MoRu [P4/mmm]
functional: PET-OMat-S (machine-learned potential)
volume: 14.8 Å³/atom

MnFe2Pd4Ni5 [Pmm2], biaxial ε∥ = -2%, (001) plane
functional: GGA-PBEsol
lattice constant a: 3.561 Å
lattice constant b: 3.597 Å
lattice constant c: 11.30 Å
density: 10.16 g/cm³
mean distance to the nearest neighbour: 2.530 Å
shortest distance from Ni to its first shell of neighbours: 2.525 Å

Co2FeAl [Fm-3m]
functional: LDA
remark: doubtful
density of states within about 0.2 eV of the Fermi level: 0.284 states/eV per atom
spin polarisation near the Fermi level: 51.07 %

BAs [Fmm2]
functional: rev-vdW-DF2
volume: 18.8 Å³/atom
observed: BAs (F-43m): volume 13.63 Å³/atom (diffraction)

rutile VO2 [P42/mnm], +0.75% shear, axes [001] and [110]
functional: GGA-PBE
net moment: 0.33 μB/atom

ZnSiO3 [R3c]
functional: GGA-PBEsol
volume: 8.4 Å³/atom
observed: ZnSiO3 (C2/c): volume 11.05 Å³/atom (diffraction)

MnZnTe2 [R3m]
functional: GGA-PBEsol
remark: not the ground state
density: 5.382 g/cm³
mean distance to the nearest neighbour: 2.645 Å
lattice constant a: 4.339 Å
lattice constant c: 21.31 Å
shortest distance from Zn to another atom: 2.629 Å

Al4GeO8 [C2/m]
functional: GGA-PBE
theoretical smallest direct gap: 4.021 eV

TiMoCo4 [P-6m2]
functional: EAM (force field)
remark: without LO-TO splitting
top optical phonon: 401 cm-1

NaLaTi2O6 [I-42m], [001] axis strained uniaxially by -1.5%
functional: GGA-PBEsol
theoretical smallest direct gap: 2.066 eV

TaW3Si8 [Pmmm]
functional: LDA
density of states within about 0.4 eV of the Fermi level: 0.218 states/eV per atom

Ba2Sb2O5 [P21/c], +1% biaxial strain in the (001) plane
functional: PBEsol+D3(BJ)
mean electron mass: 0.52 m_e